Computed values

Q: What does r²SCAN+U give for Fe10O13(OH)4·4H2O (space group C2)?
A: The density is 4.18 g/cm³ and the energy above competing phases is 57 meV/atom.

Task: estimate the r2SCAN meta-GGA result for the (2 1 -1) surface plane of vanadium molybdenum germanide (V8MoGe) (space group P2/m).
Answer: work function 4.54 eV

Q: What does r²SCAN+U give for RuInNiLaO6 (space group Pc)?
A: The net magnetic moment is 0.00 μB per atom.

Task: estimate the r2SCAN meta-GGA result for sodium beryllium oxide (Na2BeO2) (space group P2_1/c).
Answer: bulk modulus 62 GPa

Q: What does r2SCAN meta-GGA give for hafnium titanium nitride (Hf3TiN5) (space group C2/m)?
A: The density is 10.64 g/cm³, the energy above competing phases is 27 meV/atom, the cohesive energy is 7.16 eV/atom and the states at Fermi level is 0.22 per eV per atom.

Task: estimate the r2SCAN meta-GGA result for AlLuB2O6 (space group C2/c).
Answer: electronic permittivity by r2SCAN 3.38

Q: What does r2SCAN meta-GGA give for TiMn2GaC2 (space group P63/mmc)?
A: The highest vibration at Γ, without the longitudinal shift is 631 cm⁻¹.

Task: estimate the r²SCAN+U result for Sc2O3 (space group R-3c) (no spin).
Answer: volume 11.7 Å³ per atom
In experiments on Sc2O3 (Ia-3), the volume is 11.92 Å³/atom (diffraction).

Q: What does HSE06 hybrid DFT give for Ag6O9Se2 (space group Fm-3m)?
A: The calculated band gap is 1.29 eV.

Q: What does r²SCAN+U give for Y8Cu4MnFe3O20 (space group Pm)?
A: The net magnetic moment is 0.00 μB per atom.

Q: What does r²SCAN+rVV10 give for the Be2SiSe4(1 0 3) surface (space group I-4) (remark: may be polar)?
A: The surface energy is 0.74 J/m².

Q: What does r²SCAN+rVV10 give for Zn2Sn2As3P (space group P2221)?
A: The formation energy is -0.25 eV per atom.